Computed values

HSE06 hybrid DFT gives Al₁₄Mg₃O₂₄ (Cm) a theoretical energy gap of 6.44 eV.
r2SCAN meta-GGA gives Ag₃Cu₂Li₄ (P1̄) a modulus of rigidity (G) of 20 GPa and a Young's modulus E of 54 GPa.
r2SCAN+U predicts that MnSiO3 (P21/c) has a thermal-conductivity-weighted median phonon mean free path Λ50 at 300 K (Boltzmann transport, r2SCAN with Hubbard U) of 17.5 nm and a 4-phonon to total scattering rate ratio τ_4ph⁻¹/τ_tot⁻¹ for heat-carrying modes (phonon BTE, r2SCAN+U, 300 K) of 11.0 %.
r2SCAN meta-GGA predicts that the CdP₄Si₂Sr (100) surface (I4̄) has a surface energy of 0.67 J/m².
r2SCAN meta-GGA gives AgPSr (P6₃/mmc) a theoretical lowest direct bandgap of 0.59 eV.
r2SCAN meta-GGA predicts that AsRh₂Sn (P2₁/c) has a modulus of rigidity (G) of 71 GPa and a Young's modulus E of 186 GPa.
r2SCAN meta-GGA predicts that MoN₂Ti (Pmmn) has a modulus of rigidity (G) of 216 GPa and a Young's modulus E of 532 GPa.
r2SCAN meta-GGA predicts that AlC₄Ti₃ (Pm3̄m) has a crystal density of 4.52 g/cc, an energy above the lowest-energy combination of other phases of 233 meV/atom, a cohesion energy of 6.56 eV atom⁻¹ and an electronic density of states at the Fermi level N(EF) of 0.35 per eV per atom.
strained cells' levels (r2SCAN, without spin-orbit coupling) predicts that RbCuHfSe3 (Cmcm) (temperature: 600, bands: hse06, carriers: electrons, doping: 19) has a deformation potential Ξ of the conduction band of 1.1 eV.
r2SCAN+rVV10 gives Ag₂BeSe₄Sn (I4̄2m) a r2SCAN-BTE phonon thermal conductivity at 300 K, maximised over all directions of 1.07 W/(m·K).
r2SCAN+U gives CrO(OH) (Pmn21) a ΔEf of -1.92 eV atom⁻¹. Measurements on Cr2O3(H2O) (phase not stated) find a formation enthalpy of -360 kcal/mol (298 K).
HSE06 hybrid DFT predicts that Bi3Mo2AsO12 (P1) has a theoretical lowest direct bandgap of 3.38 eV.
r2SCAN meta-GGA gives Ca2MgPd2 (Immm) a ΔEf of -0.66 eV atom⁻¹.
r2SCAN meta-GGA predicts that TmCo4B (P6/mmm) (remark: 4f moments left out; the magnetic order is undecided) has a net magnetic moment μ of 0.75 μB per atom.
Boltzmann equation in r2SCAN+U gives Dy2MnTcO6 (P21/c) (temperature: 300) a r2SCAN+U Boltzmann-transport phonon thermal conductivity anisotropy factor (highest/lowest direction) at T = 300 K of 1.11, a mean phonon Γ/ω (r2SCAN+U, 300 K) of 3.5 % and a r2SCAN+U coherence fraction κC/(κP + κC) at 300 K of 16.51 %.
r2SCAN meta-GGA gives GaMnO₅Y (Pbam) a net magnetic moment μ of 0.00 μB per atom.
r2SCAN meta-GGA gives the LuN₃Zr₂ (010) surface (Immm) a surface energy of 1.54 J/m².
r2SCAN meta-GGA gives B11 AgTi a crystal density of 7.55 g/cc, an energy above the lowest-energy combination of other phases of -11 meV/atom, a cohesion energy of 3.83 eV atom⁻¹ and an electronic density of states at the Fermi level N(EF) of 0.33 per eV per atom.
r2SCAN, with independent particles gives Ti6Sn2As (P-62m) an imaginary refractive index k of the film at 365 nm of 2.39 and a film refractive index at 365 nm of 1.98.
a model fitted to full electron-phonon transport (PBEsol, on bands fitted to HSE06's, with spin-orbit coupling) gives CuGaTe₄Zn₂ (I4̄2m) (remark: not converged) a maximum n-type power factor (direction-averaged, from a model fitted to full matrix elements) of 13 μW/(cm K²).
HSE06 hybrid DFT predicts that monoclinic Ba₂BiO₆Ta has a theoretical lowest direct bandgap of 3.60 eV and a theoretical Eg (with SOC) of 2.91 eV. As measured, Ba2BiO6Ta (R-3) has a band gap of 3.2 eV (film, 40 nm, optical absorption).
HSE06 hybrid DFT predicts that monoclinic lanthanum orthotantalate has an optical permittivity ε_opt of 4.38, a frequency of the lowest-lying optic mode at the zone centre of 41 1/cm and an ω_max(Γ) with LO–TO splitting of 880 1/cm. When it is measured, the electronic permittivity is 4.63 (monoclinic P21/c, ceramic, 300 K, infrared reflectivity fit).
HSE06 hybrid DFT gives orthorhombic La₂O₅Ti a net magnetic moment μ of 0.00 μB per atom.
HSE06 hybrid DFT gives Na3HgF7 (Cm) (remark: with a line 84% as strong at 421 cm⁻¹) a wavenumber of the most intense infrared band (HSE06) of 463 1/cm.
r2SCAN with the gap of HSE06, with independent particles gives InPO4 (Pnma) an imaginary refractive index k of the film at 633 nm of 0.00 and a film refractive index at 633 nm of 1.71.
r2SCAN meta-GGA gives As₂NiO₆ (P3̄1m) a crystal density of 5.79 g/cc, an energy above the lowest-energy combination of other phases of -47 meV/atom and a cohesion energy of 4.36 eV atom⁻¹.
r2SCAN meta-GGA predicts that AuCa₄Pd (Pmn2₁) has a theoretical energy gap of 0.00 eV.
Boltzmann equation in r2SCAN gives zinc metagermanate ilmenite a relative coherence contribution to the lattice thermal conductivity at 300 K (BTE, r2SCAN) of 3.85 %, a ratio of the largest to the smallest principal lattice thermal conductivity at 300 K in r2SCAN with van der Waals interactions of 1.5, a vdW-corrected r2SCAN phonon thermal conductivity κph in the direction of poorest heat conduction at 300 K of 7.13 W/(m·K), a mode-averaged phonon linewidth normalized by frequency at 300 K in r2SCAN with van der Waals corrections of 1.8 % and a mean phonon thermal conductivity κph at 300 K from r2SCAN (van der Waals interactions included for layered and chain compounds) of 9.52 W/(m·K).
a fit to the RPA's screening (on r2SCAN's bands) gives ordered BeSn₀.₅Ge₀.₅P₂ (I4̄) an inverse screening radius of 1.26 Å⁻¹.
r2SCAN meta-GGA gives Mn2Fe3Al4 (I4/mmm) an average volume per atom of 12.9 Å³ per atom.
r2SCAN+rVV10 gives the (301) surface of HgCl2 (Pnma) a surface energy of 0.27 J/m².
PBE0 predicts that Sr3V2O8 (R-3m) has a theoretical energy gap of 6.17 eV. As measured, it has an optical gap of 3.85 eV (rhombohedral, fundamental absorption boundary, optical absorption).